DFT results

* rhombohedral PtCoF₆ in R3̄, rhombohedral: r2SCAN meta-GGA bulk modulus 43 GPa, modulus of rigidity 28 GPa, Young's modulus 69 GPa
* monoclinic Ca(OH)₂·H₂O in Pm, monoclinic: r2SCAN+D3 bulk modulus 49 GPa, modulus of rigidity 24 GPa, Young's modulus 63 GPa
* monoclinic Co₂O₃ (cobalt(III) oxide) in C2/m, monoclinic: r2SCAN+U bulk modulus 168 GPa, modulus of rigidity 56 GPa, Young's modulus 151 GPa
* monoclinic Li₂MoO₄ (lithium molybdate) in C2, monoclinic: r2SCAN meta-GGA bulk modulus 44 GPa, modulus of rigidity 16 GPa, Young's modulus 44 GPa
* Cs2MnF4 in I4/mmm: r2SCAN+U bulk modulus 38 GPa, modulus of rigidity 16 GPa, Young's modulus 42 GPa
* MgCoSi in Pnma: r2SCAN meta-GGA bulk modulus 128 GPa, modulus of rigidity 65 GPa, Young's modulus 167 GPa
* cubic RhFe₃Ti₄ in Im3̄m, cubic: r2SCAN meta-GGA bulk modulus 127 GPa, modulus of rigidity 76 GPa, Young's modulus 190 GPa
* LaNiPt4 in P-6m2: r2SCAN meta-GGA bulk modulus 188 GPa, modulus of rigidity 70 GPa, Young's modulus 188 GPa
* cadmoselite (cadmium selenide): r2SCAN+rVV10 bulk modulus 54 GPa, modulus of rigidity 14 GPa, Young's modulus 39 GPa; vs experiment: bulk modulus 55 GPa, shear modulus 15.29 GPa (polycrystal, 295 K, from pulse-echo speeds of sound), Young's modulus 42 GPa
* triclinic ordered TlHgSe₁.₅S₀.₅ in P1, triclinic: r2SCAN+rVV10 bulk modulus 25 GPa, modulus of rigidity 12 GPa, Young's modulus 30 GPa
* orthorhombic VTiO₄ in Pca2₁, orthorhombic: r2SCAN+U bulk modulus 241 GPa, modulus of rigidity 128 GPa, Young's modulus 326 GPa
* tetragonal AgAuF₄ (silver tetrafluoroaurate) in I4/mcm, tetragonal: r2SCAN meta-GGA bulk modulus 52 GPa, modulus of rigidity 15 GPa, Young's modulus 42 GPa